r2SCAN gives orthorhombic V2O5 (vanadium pentoxide) (space group No. 44) (remark: without LO-TO splitting) a highest optical phonon frequency at Γ of 1013 1/cm. In the lab, V2O5 (layered V2O5 (PDF 41-1426), Pmmn) shows a highest zone-centre phonon of 996 cm⁻¹ (powder, operando Raman spectroscopy).

r2SCAN gives orthorhombic In2LiSbO6 (space group No. 31) a mass density of 6.17 g/cc.

r2SCAN+rVV10 predicts that orthorhombic Cs2GeCl4 (space group No. 63) has an orientation-averaged dn/dp of 93.50 10⁻³ per GPa, a maximum stress-optic coefficient of 94.35 per TPa, a maximum acousto-optic figure of merit M_2 for longitudinal waves of 449.3 10⁻¹⁵ s³/kg and a Brillouin figure (n⁷p²/ρv)_max of 5797.4 10⁻⁹ m² s/kg.

r2SCAN+rVV10 gives CsTa3Te3 (space group P21/m) a mean atomic volume of 30.7 Å^3/atom.

optB86b-vdW gives trigonal MgBr2 (magnesium bromide) (space group No. 164) a magnetic moment of 0.00 μB/atom.

r2SCAN predicts that monoclinic Nb7AcBa2O17 (space group No. 10) (wavelength: 555, thickness: 200) has a color coordinate b* of 4, a C*_ab of 4, a flat-surface absorptance averaged over the solar spectrum of 71 %, a visible light transmittance of a film 200 nm thick of 3 %, an energy width of the hyperbolic regime of 0.00 eV and a reflectance difference between polarizations at 555 nm of 10 points.

r2SCAN gives orthorhombic GaHf (space group No. 63) a mean atomic volume of 18.5 Å^3/atom. In the lab, GaHf (Pbcm) shows a volume of 18.35 Å³/atom (diffraction).

r2SCAN+rVV10 predicts that Sn2SeBr2 (space group R-3m) has a static ε_r of 203.9.

a calculation of effective masses (r2SCAN on HSE06's structure, without spin-orbit coupling) gives double perovskite CdBa2TeO6 a hole effective mass in the lightest direction of 2.52 m0, a hole effective mass in the heaviest direction of 2.52 m0, a separation ΔE between the top valence band and the next lower band at the hole band edge of 0.00 eV, a minimum CB to CB+1 separation ΔE_min around the CBM of 3.46 eV and a minimum splitting between the top two valence bands near the VBM of 0.00 eV.

r2SCAN gives cubic ReScK2O6 (space group No. 225) an ε_∞ of 5.07, a frequency of the lowest-lying optical mode of 145 1/cm, a highest zone-centre vibrational frequency including the LO shift of 894 1/cm, a maximum refractive index n over all polarization directions of 2.25 and a largest principal component of the Born dynamical charge on scandium of 6.08 e.

PBE predicts that orthorhombic AlBeB4 (space group No. 65) has a mass density of 2.73 g/cc, an energy relative to the most stable decomposition products of 125 meV atom⁻¹, an atomisation energy per atom of 5.27 eV/atom and a total density of states (TDOS) at E_F of 0.13 per eV per atom.

PBEsol, at 300 K with vibrations predicts that Th4Ge3 (space group I-43d) has a PBEsol volume at 300 K including vibrational effects of 26.13 Å^3/atom.